GGA-PBEsol gives PtCoMnMg in P42/mmc a net moment of 1.02 μB per atom.
r²SCAN+rVV10 predicts that 2H-tungsten telluride (P = 2 GPa) has a median energy of the optical transitions of 3.628 eV.
evGW0@r²SCAN gives HgMnF2 in C2/m (+3% equibiaxial strain in (001)) a calculated band gap of 2.26 eV.
mBEEF predicts that AlSbSiS in P3m1 (remark: doubtful: it includes the strain energy of another functional's geometry) has an energy of formation of -0.41 eV per atom.
HSE06 gives Ni2CeMgP2 in P-3m1 a volume of 15.2 Å³ per atom.
HSE06 predicts that MnFe8Ni3 in Pmmm (on the lattice of MnFe8Pd3) has a density of states within about 0.4 eV of the Fermi level of 0.263 states/eV per atom, a spin polarisation near the Fermi level of -6.09 % and a largest spin moment on one atom of 4.178 μB.
r²SCAN+rVV10 predicts that Co3Pt2Mn in C2/m has an energy of formation of -0.17 eV per atom.
GGA-PBEsol predicts that Cr2CuSe4 in Fd-3m ([111] axis strained by -2.25%, remaining dimensions unchanged) has a net moment of 0.73 μB per atom. As measured, unstrained Cr2CuSe4 (spinel, Fd-3m) has a saturation moment per atom of 0.706 μB (4 K).
r²SCAN predicts that InSc6AlN8 in C2/m has an energy of formation of -1.77 eV per atom.
HSE06 predicts that FeNi in P42/mmc (P42/mmc starting geometry) has a net moment of 1.85 μB per atom. In experiments on Fe0.5Ni0.5 (alloy, Fm-3m), the saturation moment per atom is 1.65 μB (magnetisation).
HISS predicts that FeCr3S4 in I-42m has a largest spin moment on one atom of 3.489 μB.
HSE06 predicts that AuAgNa2S2 in P-6m2 has a calculated band gap of 0.00 eV.
HSE06 gives AlCo4U in F-43m an energy of formation of 0.22 eV per atom.
MACE-MPA-0 (machine-learned potential) gives La4CuO7 in C2/m (-1.6% uniaxial strain along [100]) an energy relative to the unstrained cell of 1.527 meV/atom and a uniaxial stress, positive in tension of -1.970 GPa.
r²SCAN gives VMg2O3 in Immm (ε_[010] = +2%, uniaxial) a mean electron mass of 0.38 electron masses.
r²SCANh predicts that VCrRbCl6 in P-31c (+0.5% equibiaxial strain in (0001)) has a largest spin moment on one atom of 3.049 μB.
HISS gives Al2CrTa3C2 in P3m1 (+3% biaxial strain parallel to (0001), zero out-of-plane strain) a calculated band gap of 0.00 eV.
GGA-PBEsol predicts that PdPt2Ru8Mn in Amm2 (fixed MnFe8Pt2Pd cell) has a net moment of 0.12 μB per atom.
HSE06 predicts that YNi2C2 in Fddd has a volume of 11.3 Å³ per atom.
HSE06 gives GaAuNa2F6 in C2/m a shortest distance from Na to its first shell of neighbours of 2.267 Å and a longest distance from Na to its first shell of neighbours of 2.451 Å.
r²SCAN predicts that Bi2In2Ca in P63/mmc has an energy of formation of -0.43 eV per atom.
WC gives Au4Mo in C2/m (fixed CrAu4 cell) a net moment of 0.00 μB per atom.
TASK predicts that selenium (Se) in C2221 (ε_[010] = -1%, uniaxial) (remark: doubtful) has a mean electron mass of 0.75 electron masses.
SevenNet-0 (machine-learned potential) gives AgLa2Sb2O in C2/m a lowest optical phonon at the zone centre (negative if imaginary) of 37.54 cm⁻¹.
r²SCAN gives Tl3AgNa2S6 in C2/m (+0.75% equibiaxial strain in (001)) an energy relative to the unstrained cell of 0.781 meV/atom and a mean in-plane stress, positive in tension of 0.760 GPa.
r²SCAN gives WNi5Al4 in P4/mmm (on the lattice of WIr5Al4) a density of states within about 0.2 eV of the Fermi level of 0.659 states/eV per atom.
MACE-MPA-0 (machine-learned potential) gives SnLa4Mg3 in R-3m a lowest optical phonon at the zone centre (negative if imaginary) of 54.02 cm⁻¹.
SOGGA gives Sn5S2Te3 in R-3m (remark: doubtful: it includes the strain energy of another functional's geometry) an energy of formation of -0.33 eV per atom.
r²SCAN predicts that TiSi3NbC5 in P3m1 (ε_[0001] = +0.5%, uniaxial) has a lattice constant a of 3.180 Å, a lattice constant c of 13.38 Å, a density of 4.042 g/cm³, a mean distance to the nearest neighbour of 1.934 Å, a shortest distance from Nb to its first shell of neighbours of 2.021 Å and a longest distance from Nb to its first shell of neighbours of 2.179 Å.
SevenNet-0 (machine-learned potential) gives Zr5HfN6 in P-62m (fixed HfZr5O6 cell) a bulk modulus of 206 GPa.
r²SCAN+SOC predicts that MnLaGe in Pmmn (two-up, two-down spin sequence) (remark: doubtful: it includes the strain energy of another functional's geometry) has an energy relative to the parallel start of -179.4 meV per Mn atom.
GGA-PBEsol gives Al4Co5Mn in P4/mmm (P = 5 GPa) a net moment of 0.43 μB per atom.